CuO6Sr2Te [I4/m] | r²SCAN | cell volume per atom: 13 Å^3/atom; vs experiment: volume = 12.49 Å³/atom (diffraction)
F6FeLiRb2 [Fm-3m] | r2SCAN+U | cell volume per atom: 14 Å^3/atom; vs experiment: F6FeLiRb2 (R-3m): volume = 14.37 Å³/atom (diffraction)
Ag3PS4 [Cm], no spin | HSE | cell volume per atom: 22 Å^3/atom; vs experiment: Ag3PS4 (Pmn21): volume = 21.32 Å³/atom (diffraction)
Fe7Mn [I4/mmm] | r²SCAN | cell volume per atom: 12 Å^3/atom
GeV2O6 [P42/mnm] | r2SCAN+U | cell volume per atom: 10 Å^3/atom
AsMnPd [P-62m] | r²SCAN | cell volume per atom: 16 Å^3/atom
BiIn8P7 [F-43m] | r2SCAN+rVV10 | cell volume per atom: 27 Å^3/atom
fcc Co, spin-paired calculation | r²SCAN | cell volume per atom: 10 Å^3/atom; vs experiment: Co (Fm-3m): volume = 11.13 Å³/atom (diffraction)
Ru2O5 [C2/c] | r²SCAN | cell volume per atom: 11 Å^3/atom
FeCo4Ga [C2/m] | r²SCAN | cell volume per atom: 11 Å^3/atom
Al9Ca5 [R-3m] | r²SCAN | cell volume per atom: 23 Å^3/atom
F5FeLi2 [C2/c] | r2SCAN+U | cell volume per atom: 10 Å^3/atom